Simulation summary

In₂AlGa₂P₄As (space group Cm), +2.4% axial strain along [100] at fixed cross-section; DFT-r2SCAN; average electron effective mass 0.11 m_e
Sr₃MoS₆ (strontium molybdenum sulfide) (space group C2/m); vdW-DF3-opt2; mean density of states in a window of roughly ±0.2 eV centred on EF 0.312 states/eV per atom
CO₂ (space group P4₂/mnm); PBEsol+D3(BJ) (remark: doubtful); harmonic average of the effective mass of holes over crystal directions 4.307 m_e
Ni₅Cu₇ intermetallic (space group P3m1), +2.4% (0001) biaxial strain; DFT-PBEsol; lattice parameter a 2.543 angstrom; lattice parameter c 24.12 angstrom; crystallographic density Dx 9.076 g/cm3; mean nearest-neighbor separation 2.473 angstrom; shortest Ni–X distance (X in the first shell) 2.428 angstrom; longest center-to-vertex distance in the Ni coordination polyhedron 2.543 angstrom
Fe₃Ge₂ (iron germanide) (space group R3̄m), parallel spin alignment; DFT-r2SCAN; theoretical energy band gap 0.0 eV
Zr₅SSe₉ (space group P3m1), -2% (0001) biaxial strain; HSE06+D3; strain along the (0001) plane normal 0.757 %
H8NC3Cl (space group P21/c); r2SCAN+D3(BJ)-ATM; lowest optical phonon frequency at Γ (imaginary shown as negative) 31.98 cm⁻¹; relative permittivity εr (electronic contribution, averaged over directions) 2.490; n∞ (orientational average) 1.578
TaNb₂Cr₂N₅ (tantalum niobium chromium nitride) (space group Imm2); PBEsol+DMFT; largest local d moment surviving at long times in the paramagnet 2.392 μB; largest equal-time local magnetic moment of any d shell 2.789 μB
ZrAgAl intermetallic (space group Imma); EAM (force field); lowest optical phonon frequency at Γ (imaginary shown as negative) 60.16 cm⁻¹
TiWMn₄ intermetallic (space group F4̄3m); r2SCAN-L; mean density of states in a window of roughly ±0.2 eV centred on EF 1.569 states/eV per atom
LaCoGaSi (lanthanum cobalt gallium silicide) (space group Cmcm); DFT-PBEsol; average volume per atom 18 Å3/atom
W; WC; average volume per atom 16 Å3/atom [measured: volume 15.85 Å³/atom (diffraction)]